At the DFT-r2SCAN level, Zr2I3Br3 in P-62m, No. 189 shows a volumetric mass density of 4.31 g cm⁻³, a signed distance to the hull of all other phases (positive above) of 4 meV atom⁻¹ and an atomization energy per atom of 3.76 eV per atom.

According to DFT-r2SCAN, AlB2-type ThAl2 has a volumetric mass density of 6.76 g cm⁻³, an atomization energy per atom of 4.88 eV per atom and a N(E_F) of 0.14 per eV per atom. Experimentally, ThAl2 (P6/mmm) has a density of 6.822 g/cm³ (X-ray density).

According to r2SCAN+U+rVV10, CoThI6 in P-1 has a calculated E_g of 2.0 eV.

At the r2SCAN+rVV10 level, SrMg(BF4)F3 in P21/m shows a bulk modulus of 74 GPa.

According to DFT-r2SCAN, ZrRh in Cmcm, No. 63 has a volume of 18 Å³ per atom. Measurements on ZrRh (Pm-3m) find a volume of 17.89 Å³/atom (diffraction).

According to DFT-r2SCAN, NaWAsO6 in P312, No. 149 has a ΔE_f of -1.9 eV per atom.

At the r2SCAN+rVV10 level, RbTlO2 in R-3m, No. 166 shows a volume of 17 Å³ per atom.

According to r2SCAN+U, MnSO4 (manganese sulphate) in Pmn21, No. 31 has a volume of 12 Å³ per atom. In experiments on MnSO4 (Cmcm), the volume is 12.09 Å³/atom (diffraction).

At the DFT-PBE level, ScAlN2 in R-3m, No. 166 shows a magnetization M of 0.0 μB/atom.

At the DFT-r2SCAN level, CaBiO3 in Pnma, No. 62 shows a ΔE_f of -2.0 eV per atom.

At the DFT-PBE level, CoFeAlO4 in Imma, No. 74 shows a largest atom-resolved magnetic moment of 3.68 Bohr magnetons, a J_s of 0.00 T, an unsigned degree of spin polarisation at E_F of 0.0 % and an energetic preference for ferromagnetism over the lowest-lying alternative ordering of -6 meV per magnetic atom. In experiments on CoFeAlO4 (spinel, Fd-3m), the saturation moment per atom is 0.133 μB (0 K).

According to DFT-r2SCAN, PbNbS3 in Pma2, No. 28 has a largest atom-resolved magnetic moment of 0.38 Bohr magnetons, a J_s of 0.00 T, an unsigned degree of spin polarisation at E_F of 0.0 % and an energetic preference for ferromagnetism over the lowest-lying alternative ordering of -27 meV per magnetic atom.

At the DFT-r2SCAN level, YbCdGe in P-62m, No. 189 shows a bulk modulus of 63 GPa.

At the r2SCAN+rVV10 level, irarsite (IrAsS) in P213 shows a volumetric mass density of 10.22 g cm⁻³, a signed distance to the hull of all other phases (positive above) of 6 meV atom⁻¹ and an atomization energy per atom of 5.29 eV per atom. In the lab, IrAsS (pyrite-type derivative) shows a density of 10.23 g/cm³ (298 K, X-ray density).

According to DFT-r2SCAN, Hg2CdO2(SeO4) in P-1, No. 2 has a ΔE_f of -0.8 eV per atom.

According to DFT-r2SCAN, LiAl2RuO6 in R3, No. 146 has a shear modulus of elasticity of 120 GPa and a modulus of elasticity of 299 GPa.

According to DFT-PBE, BaSrTe2 in Fm-3m, No. 225 has a volume of 36 Å³ per atom.

At the DFT-PBE level, CeNiAl in P-62m (compare: mixture) shows an equilibrium volume V_0 (GGA-PBE) of 18.63 Å³ per atom and a PBE formation energy of -0.564 eV per atom.

According to DFT-r2SCAN, Rb2Na3(N3)5 in P-1, No. 2 has a calculated E_g of 4.3 eV.

According to DFT-r2SCAN, Ni2B (dinickel boride) in I4/mcm, No. 140 has a volumetric mass density of 8.32 g cm⁻³, a signed distance to the hull of all other phases (positive above) of -20 meV atom⁻¹, an atomization energy per atom of 5.45 eV per atom and a N(E_F) of 0.57 per eV per atom. In the lab, it shows a density of 7.9 g/cm³ (298 K).

According to DFT-PBE, Lu2O3 (lutetium(III) oxide) in R-3c, No. 167 (spin polarisation off) has a calculated minimum vertical gap between the valence and conduction bands of 4.05 eV. Measurements on Lu2O3 (cubic, Ia-3) find a band gap of 5.8 eV.

At the a study of an altermagnet's splitting in HSE06 (with r2SCAN's k-mesh correction) level, TlCuCoS2 in Cc (remark: from a coarse k-mesh) shows a mean AM spin splitting at the HSE06 level of 0.068 eV.

According to DFT-r2SCAN, 2H delafossite copper indium oxide has a magnetization M of 0.0 μB/atom.

According to r2SCAN linear response, CoO (cobalt monoxide) in P4/nmm, No. 129 has a magnon band width W_mag (linear-response method) of 102 meV and a θ_CW (linear response) of -350 K. When CoO (MgO type, Fm-3m) is measured, the Curie-Weiss temperature is -330 K.